Computed values

PBE+D4 predicts that the (0001) surface of alpha-Ga2O3 (R-3c) (6.7 Å film) (remark: doubtful: it includes the strain energy of another functional's geometry) has a surface formation energy of 1.4 J m-2.

DFT-PBEsol predicts that ordered Zr0.5Ti0.5O2(001) (No. 4) (10.1 Å film) has a mean distance to the closest neighbouring atom of 1.962 angstrom, a film thickness (nucleus to nucleus) of 9.306 angstrom and a shortest interatomic distance of 1.885 angstrom.

DFT-PBE predicts that a nanosheet of Hf1 S1 Se1 (No. 156) (1 layer) has a calculated VBM–CBM gap of 0.7 eV.

DFT-r2SCAN predicts that LaBi2FeO6 (R3) has a calculated largest Eg near the Fermi energy of 1.985 eV and a calculated electronic gap between occupied and empty levels of 1.985 eV.

rev-vdW-DF2 predicts that neutral Pt_Se in Pt2 S2 Se1 Te1 (No. 156) (24-atom cell) has an average nearest-neighbor outward relaxation at the defect site of -0.044 angstrom and a maximum displacement of a host atom from its unrelaxed position of 0.210 angstrom.

DFT-PBE predicts that CsCl-type MgY(110) (10.8 Å film) has a vacuum work function of 3.6 eV.

DFT-r2SCAN gives Cd_Li in Li1 N2 Na1 O6 (No. 148) (1 in 4) a total spin magnetic moment of the cell of 1 μ_B and a max. atomic spin moment ms of 0.060 μ_B.

DFT-PBEsol predicts that C_N (next to 6 Hf) in Hf2 N5 Ti2 Zr1 (No. 166) (5% C) has a DOS within ~0.4 eV of EF of 0.347 states/eV per atom.

DFT (LDA) gives Pd1 Pt1 Si2(010) (No. 26) (12.2 Å film) a DOS within ~0.2 eV of EF of 0.448 states/eV per atom.

DFT-PBE gives Al4 Mg1 O8 Zn1 (No. 216) (remark: doubtful: it includes the strain energy of another functional's geometry) an energy relative to the composition-weighted average of MgAl2O4 and ZnAl2O4 in their Fd-3m forms of -1.749 meV atom⁻¹.

PET-OMAD-S (machine-learned potential) predicts that ordered Hf0.5Ti0.5N(110) (No. 123) (8.8 Å film) has a surface formation energy of 1.3 J m-2.

PBE+D3(BJ) gives a nanosheet of ordered SnS0.5Se1.5 (No. 6) (1 layer) a cleaving energy of 0.3 J m-2.

MACE-MPA-0+D3(BJ) (machine-learned potential) predicts that Ba1 Ca1 Hf1 O6 Sn1 (No. 82) has an E_f of -3.0 eV atom⁻¹.

DFT (LDA) predicts that Co1 Sc1 Si1(010) (No. 62) (7.9 Å film) has a surface formation energy of 2.4 J m-2.

DFT (LDA) predicts that a nanosheet of alpha-GeSe (2 layers) has a calculated VBM–CBM gap of 0.9 eV. Experiment gives GeSe (Pnma) a band gap of 1.26 eV (nanostructure, 4 layers, diffuse reflectance).

WC predicts that Hf1 In2 Mg1 O12 Sc4 (No. 5) has an effective mass of electrons of 0.50 mₑ.

DFT-PBE predicts that P2 Pd1(100) (No. 15) (5.9 Å film) has an EA of 4.8 eV.

DFT (LDA) gives a thin (100)-oriented layer of Cu3 Si1 (about 7 Å thick, with Zn for the outermost Cu) a vacuum work function of 4.4 eV.

DFT-r2SCAN predicts that Al5 As3 P1 Sb1(11-20) (No. 160) (4.0 Å film) has a mean distance to the closest neighbouring atom of 2.385 angstrom, a film thickness (nucleus to nucleus) of 3.026 angstrom and a shortest interatomic distance of 2.288 angstrom.

DFT-PBEsol gives As1 Au1 Cl1 Li1(010) (No. 59) (9.5 Å film) a vacuum work function of 4.7 eV.

DFT-PBE gives Ca3 Hg2 Sn2 Sr1 (No. 115) a B0 of 35 GPa.

rev-vdW-DF2 gives a sheet of Ge2SbBiS5 (P3m1) (1 layer) a mean distance to the closest neighbouring atom of 2.709 angstrom, an out-of-plane distance between the outermost atoms of 12.88 angstrom and a lattice parameter along the a axis of 3.906 angstrom.

DFT-HSE06 predicts that a nanosheet of Sb2 Se2 Te1 (No. 166) (2 layers) has a calculated VBM–CBM gap of 0.7 eV.

DFT-PBEsol predicts that Ta_Ti in Ruddlesden–Popper Sr3Ti2O7 (No. 139) (1 in 4) (remark: doubtful) has a calculated largest Eg near the Fermi energy of 2.124 eV. In the lab, undoped Sr3Ti2O7 (layered perovskite, I4/mmm) shows a band gap of 3.2 eV.

DFT-PBE gives Ba3 P4(010) (No. 43) (18.3 Å film) a calculated VBM–CBM gap of 0.5 eV.

DFT-PBE predicts that the (11-20) surface of ScZnInO4 (R3m) (3.4 Å film) has a calculated direct band gap of 2.248 eV.

r2SCAN+D3(BJ) predicts that 2H-CuInO2 has a calculated VBM–CBM gap of 0.7 eV.

HSE06@PBE gives Mo1 S6 W2 (No. 8) a calculated VBM–CBM gap of 1.5 eV.

DFT-PBE predicts that a neutral Al vacancy in ScAlN2 (R-3m) (28-atom cell) has an average nearest-neighbor outward relaxation at the defect site of 0.157 angstrom and a maximum displacement of a host atom from its unrelaxed position of 0.165 angstrom.

PET-OMat-S (machine-learned potential) gives Ge2 Pt1 Zr1(100) (No. 31) (6.1 Å film) a surface formation energy of 1.1 J m-2.

PBE0@PBE predicts that a neutral Mg-on-Zn antisite (site 2 of 2) in MgZn5O6 (P31m) (36-atom cell) has a calculated largest Eg near the Fermi energy of 3.706 eV and a calculated electronic gap between occupied and empty levels of 3.706 eV.

DFT-PBE predicts that Ni1 W2(100) (No. 139) (8.0 Å film) has a DOS within ~0.2 eV of EF of 0.923 states/eV per atom.